First-principles data

With DFT-r2SCAN, we obtain for monoclinic K$_2$La$_2$Zr$_3$O$_{10}$ (potassium lanthanum zirconium oxide) (P2$_1$/c) a bulk modulus B$_0$ of 104 GPa. Experimentally, HfO2 (Pbca) has a bulk modulus of 220 GPa (at room temperature, by x-ray diffraction under pressure). Calculations on antipolar orthorhombic HfO$_2$ with r²SCAN, Reuss's bound at 300 K yield a Reuss bulk modulus K$_R$ at room temperature (r2SCAN) of 233.9 GPa. With DFT-r2SCAN, we obtain for monoclinic YLuCs$_2$Si$_2$S$_8$ (P2$_1$) a net spin moment of 0.00 Bohr magnetons per atom. Calculations on rhombohedral Ni$_2$K$_2$C$_6$O$_{15}$ (R$\bar{3}$c) with r²SCAN+U yield a crystal density of 2.56 g cm⁻³ and a decomposition energy (negative if stable) of 67 meV/atom.